Simulation summary

IrAgCuIn (space group Pmmm)
functional: vdW-DF-C09
V/N: 15.6 Å^3/atom

Ta2RuNiSi2 (space group R-3m)
functional: PET-OMat-S (machine-learned potential)
formation enthalpy: -0.11 eV per atom

SnGe3Si8 (space group P3m1)
functional: PBE+rVV10L
remark: doubtful: it includes the strain energy of another functional's geometry
formation enthalpy: 0.09 eV per atom

beta-Si3N4 (space group P63/m)
functional: SevenNet-l3i5 (machine-learned potential)
V/N: 10.6 Å^3/atom
observed: volume = 10.39 Å³/atom (200 K, diffraction)

CoNi3O4 (space group P2/m), +0.75% axial strain in the [100] direction
functional: PBEsol
length of lattice vector a: 5.118 angstrom
unit-cell edge length b: 2.869 angstrom
c-axis length: 5.084 angstrom
calculated density: 7.039 g cm⁻³
average nearest-neighbour interatomic distance: 2.059 angstrom
shortest O–X distance (X in the first shell): 2.058 angstrom

Ga2TeSe (space group P3m1), +1.6% biaxial strain in the (0001) plane
functional: LDA
strain energy: 3.763 meV atom⁻¹
mean in-plane stress (negative in compression): 1.448 GPa

yttrium sesquioxide (space group R-3c)
functional: PBEsol
V/N: 14.3 Å^3/atom
observed: Y2O3 (Ia-3): volume = 14.91 Å³/atom (diffraction)

VSnSe4 (space group P3m1)
functional: PBE+D3(BJ)
net magnetization: 0.18 Bohr magnetons per atom

In2PAs (space group P-4m2)
functional: LDA
remark: without LO-TO splitting
ω_max(Γ): 307 cm^-1

InAl4As4Sb (space group Imm2)
functional: TPSS
calculated E_gap: 1.09 eV

bismuth(I) bromide (space group C2/m)
functional: HSE06@PBE
calculated smallest direct gap: 1.128 eV

ordered Ge0.5Si0.5O2 (space group C2221), +2% axial strain in the [001] direction
functional: PET-OMAD-S (machine-learned potential)
V/N: 14.9 Å^3/atom

TaTi2C2Si (space group P-6m2)
functional: PBEsol
density of states within about 0.4 eV of the Fermi energy: 0.365 states/eV per atom

Li2NiTi3O8 (space group R3)
functional: PBE+U
length of lattice vector a: 5.969 angstrom
c-axis length: 14.71 angstrom

AcH2 (space group Fm-3m), -1.5% uniaxial strain along [111]
functional: r2SCAN
remark: without LO-TO splitting
ω_max(Γ): 959 cm^-1

ordered In0.25Ga0.75Se0.25S0.75 (space group P3m1)
functional: PET-OMAD-S+D3(BJ) (machine-learned potential)
lowest Γ-point phonon frequency excluding acoustic modes (imaginary reported as negative): 25.51 cm^-1

Mg3Y2As4 (space group P-43m), +1.5% (001) biaxial strain
functional: PBE
V/N: 29.9 Å^3/atom

ordered Ge0.625Si0.375 (space group Cm), -3% (001) biaxial strain
functional: Tersoff (force field)
strain energy: 22.45 meV atom⁻¹
mean in-plane stress (negative in compression): -5.726 GPa

Cd5ZnS6 (space group P3m1), -1% (0001) biaxial strain
functional: PBEsol
strain energy: 1.466 meV atom⁻¹
mean in-plane stress (negative in compression): -0.994 GPa

MnAl2Te4 (space group Fmm2), -0.8% (001) biaxial strain
functional: PBE
remark: doubtful
harmonic mean of the directional hole effective masses: 0.352 m0

CsCl-type titanium monoaluminide
functional: PET-OMAD-S (machine-learned potential)
formation enthalpy: -0.31 eV per atom
observed: TiAl (P4/mmm): formation enthalpy = -72.4 kJ/mol, or -0.37519 eV/atom (from fcc Al and alpha-Ti)

LiZrNbAg (space group Pmm2)
functional: RPBE
calculated E_gap: 0.00 eV

dinickel silicide (space group P-62m), pressurized to 5 GPa
functional: PBEsol
V/N: 10.4 Å^3/atom
observed: Ni2Si (P63/mmc) at ambient pressure: volume = 10.22 Å³/atom (diffraction)

SnZrNb2S8 (space group P3m1)
functional: r²SCAN+D3(BJ)+SOC
density of states within about 0.4 eV of the Fermi energy: 0.332 states/eV per atom

hexagonal close-packed osmium, -2% axial strain in the [11-20] direction
functional: PET-OMat-S (machine-learned potential)
lowest Γ-point phonon frequency excluding acoustic modes (imaginary reported as negative): 158.3 cm^-1

tungsten triselenide (space group P4/ncc), -0.5% (001) biaxial strain
functional: r²SCAN+rVV10
harmonic mean of the directional hole effective masses: 1.381 m0

NaSb (space group P21/c), +1.5% axial strain in the [100] direction
functional: PBE
V/N: 30.5 Å^3/atom
observed: unstrained NaSb (P21/c): volume = 29.80 Å³/atom (diffraction)

paraelectric LiNbO3 (space group R-3c), at 1.5 GPa
functional: PBEsol
calculated smallest direct gap: 2.671 eV
observed: LiNbO3 (R3c) at ambient pressure: smallest direct gap = 4.12 eV (optical absorption)

chalcostibite-type copper antimony diselenide, (010) biaxial strain, ε∥ = +2.4%, ε⊥ = 0
functional: PET-MAD-S 1.6 (machine-learned potential)
strain energy: 6.636 meV atom⁻¹
mean in-plane stress (negative in compression): 1.708 GPa

CsSrBr3 (space group Pnma), +3% biaxial strain in the (001) plane
functional: PBEsol
remark: doubtful: it includes the strain energy of another functional's geometry
strain energy: 11.79 meV atom⁻¹

Ge2SiN4 (space group Imma)
functional: PBEsol
length of lattice vector a: 5.687 angstrom
unit-cell edge length b: 5.715 angstrom
c-axis length: 8.070 angstrom
calculated density: 5.808 g cm⁻³
average nearest-neighbour interatomic distance: 1.895 angstrom

Na3AgS2 (space group Ibam)
functional: PBEsol
electron effective mass m*: 0.39 m0